Simulation summary

[SevenNet-l3i5 (machine-learned potential)] Cu2ZnSnS4 (Pmn21, #31), (010)-plane biaxial strain: -1.2%: V/N = 20.1 A^3/atom [measured: unstrained Cu2ZnSnS4 (I-4): volume 20.02 Å³/atom (293 K, diffraction)]
[PBE0] Zn6S3SeTe2 (Cm, #8): computed energy band gap = 2.30 eV
[r2SCAN+rVV10] RuW3Ni2Ag2Al8 (Fmmm, #69): E_f = -0.15 eV atom⁻¹
[DFT (PBEsol)] ZrAl2 (P6222, #180), at the lattice parameters of ZrSi2: electronic density of states near the Fermi level (within about 0.2 eV) = 1.202 states/eV per atom, second-order elastic constant C11 = 54.94 GPa, second-order elastic constant C12 = 247.6 GPa, second-order elastic constant C13 = 121.9 GPa, second-order elastic constant C33 = 286.4 GPa, second-order elastic constant C44 = -297.3 GPa